{"compound": "ZrSnSi2O8", "space_group": "#119", "method": "DFT-PBEsol", "incompressibility [GPa]": 209}
{"compound": "W2Se3Te", "space_group": "#164", "system": "ordered, space group P-3m1, 6% unlike pairs", "method": "PET-OMAD-S+D3(BJ) (machine-learned potential)", "E_rel (reference: P3m1 ordering, 6% unlike pairs) [meV atom⁻¹]": 3.779}
{"compound": "Li2TaNbS6 (lithium tantalum niobium sulfide)", "space_group": "#146", "method": "LAK", "theoretical bandgap [eV]": 1.18}
{"compound": "CuTe", "system": "sheet, +1% biaxial strain in its plane", "method": "PET-OMAD-S (machine-learned potential)", "softest optical mode frequency at q = 0 (negative if unstable) [cm⁻¹]": 64.04}
{"compound": "HfZr3O8 (hafnium zirconium oxide)", "space_group": "#111", "method": "DFT-r2SCAN", "static εr": 64.4}
{"compound": "langasite-type Sr3Ga3Si2TaO14", "method": "DFT (LDA)", "remark": "doubtful: it includes the strain energy of another functional's geometry", "E_form [eV/atom]": -3.02}
{"compound": "Y3InN4 (yttrium indium nitride)", "space_group": "#166", "method": "DFT (LDA)", "C33 [GPa]": 331.6, "C44 [GPa]": 96.42}
{"compound": "SnSiO4", "space_group": "#14", "system": "biaxially strained by -2.4% in the (001) plane", "method": "DFT-r2SCAN", "distance from O to its farthest first-shell neighbor [angstrom]": 2.070, "relative change in the (001) interplanar spacing [%]": 1.628}
{"compound": "dhcp aluminum", "observed": "Al (Fm-3m): volume 16.60 Å³/atom (diffraction)", "method": "DFT-PBEsol", "cell volume per atom [A^3/atom]": 16.2}
{"compound": "Cd2SeSO8", "space_group": "#38", "system": "+1.6% biaxial (001) strain at constant perpendicular cell length", "method": "DFT-PBE", "harmonic average of the effective mass of holes over crystal directions [mₑ]": 1.905, "E(ε) − E(0) [meV atom⁻¹]": 2.607, "⟨σ∥⟩ (tension positive) [GPa]": 2.034}
{"compound": "PbCl2", "system": "sheet, +4.5% biaxial strain in its plane", "method": "DFT-HSE06", "theoretical bandgap [eV]": 3.92}
{"compound": "Zr3Al3C5 (zirconium aluminum carbide)", "space_group": "#194", "system": "biaxially strained by -4.5% in the (10-10) plane", "method": "DFT-r2SCAN", "cell volume per atom [A^3/atom]": 11.4}
{"compound": "HfTaAlC (hafnium tantalum aluminum carbide)", "space_group": "#187", "method": "DFT-r2SCAN", "N(E) within ~0.4 eV of EF [states/eV per atom]": 0.283}
{"compound": "TiVFe2 intermetallic", "space_group": "#123", "system": "under uniaxial strain of +2.4% in the [001] direction", "method": "DFT-PBEsol", "N(E) within ~0.2 eV of EF [states/eV per atom]": 0.908, "average Fermi velocity [10⁵ m/s]": 2.537, "spin polarization ratio near the Fermi energy [%]": 55.30, "largest on-site spin moment [Bohr magnetons]": 0.529, "E(ε) − E(0) [meV atom⁻¹]": 4.011, "σ (uniaxial, tension positive) [GPa]": 4.638}
{"compound": "Au2BrI", "space_group": "#38", "method": "r2SCAN+rVV10", "total DOS at the Fermi energy [states/eV per atom]": 0.070}
{"compound": "PtSSe", "system": "sheet", "method": "revTPSS", "remark": "doubtful", "valence band maximum below the vacuum level [eV]": 5.70}
{"compound": "CoNi2Si (cobalt nickel silicide)", "space_group": "#225", "method": "SevenNet-l3i5 (machine-learned potential)", "softest optical mode frequency at q = 0 (negative if unstable) [cm⁻¹]": 164.4}
{"compound": "CdZnS2 (cadmium zinc sulfide)", "space_group": "#160", "method": "HSE06@PBE", "theoretical bandgap [eV]": 2.39}
{"compound": "germanium phosphide (GeP)", "system": "sheet, in-plane strain: -1.2%, biaxial", "method": "DFT-PBEsol", "theoretical bandgap [eV]": 1.60}
{"compound": "SrCa3Zn2N4 (strontium calcium zinc nitride)", "space_group": "#38", "system": "biaxially strained by -0.75% in the (001) plane", "method": "HSE06@PBE", "theoretical bandgap [eV]": 1.76}
{"compound": "alpha-NaOH", "space_group": "Cmcm", "method": "HSE06@PBE", "theoretical bandgap [eV]": 4.58}
{"compound": "ScMg2Se3F", "space_group": "P-6m2", "system": "-1.5% biaxial strain in the (0001) plane", "method": "DFT-HSE06", "theoretical minimum direct band gap [eV]": 2.462}
{"compound": "AlIn2P2As", "space_group": "#119", "method": "PBE0@PBE", "theoretical bandgap [eV]": 2.23}
{"compound": "TaOTe", "space_group": "Pmn21", "system": "at 2.5 GPa", "method": "DFT-PBEsol", "distance from O to its farthest first-shell neighbor [angstrom]": 2.042, "relative volume change [%]": -1.990}